Crystal, Space group, System, Method, Remark, Result, measured
sarcopside-type Ni3P2O8, "P21/c, monoclinic", at 3 GPa, PBEsol, doubtful, CBM effective mass 3.11 m_e, -
ordered Hg0.5Zn0.5S0.75Se0.25, "P3m1, trigonal", -, PBE, -, a 4.075 Å; c-axis lattice parameter 27.05 Å; ρ 6.037 g/cm3; mean nearest-neighbor separation 2.447 Å; minimum first-shell coordination distance d_min of Zn 2.336 Å; maximum first-shell Zn–neighbour separation r_max 2.494 Å, -
CuAu-ordered GaAlN2, P-4m2, at 12 GPa, PET-OMAD-S (machine-learned potential), -, H − H(R-3m) -128.1 meV per atom, -
GaCuSTe, "R3m, rhombohedral", -1% strain applied along the [0001] axis, PBEsol, -, a 3.977 Å; c-axis lattice parameter 19.39 Å; ρ 5.493 g/cm3; mean nearest-neighbor separation 2.341 Å; maximum first-shell S–neighbour separation r_max 2.319 Å; average Poisson strain 0.210 %, -
Pd (palladium), "Fm-3m, cubic", -, PBEsol, -, average volume per atom 15 Å3/atom, volume 14.75 Å³/atom (diffraction)
ordered Ge0.2Si0.8C, "Imm2, orthorhombic", -, PET-MAD-S 1.6 (machine-learned potential), -, lowest optical phonon frequency at Γ (imaginary shown as negative) 189.2 cm-1, -
GaBAsSb, "P3m1, trigonal", -, LDA, -, lowest optical phonon frequency at Γ (imaginary shown as negative) 33.24 cm-1, -
AuAsP2S7, "C2, monoclinic", -, SevenNet-l3i5+D3(BJ) (machine-learned potential), -, B0 25 GPa, -
ordered Sn0.5Si0.5HfO4, "Cmm2, orthorhombic", -, SevenNet-0+D3(BJ) (machine-learned potential), -, ΔEf -2.9 eV/atom, -
c-boron phosphide, -, -, PBEsol, without LO-TO splitting, highest phonon wavenumber at q = 0 (without LO–TO splitting) 810 cm-1, "highest zone-centre phonon 794 cm⁻¹ (zinc blende, 300 K, Raman scattering)"
CdSn3O4, "C2/m, monoclinic", -, GLLB-SC, -, directionally averaged hole effective mass (harmonic mean) 0.983 m_e, -
SrCaHfZrO6, F-43m, at 3 GPa, r²SCAN+rVV10, -, CBM effective mass 0.51 m_e, -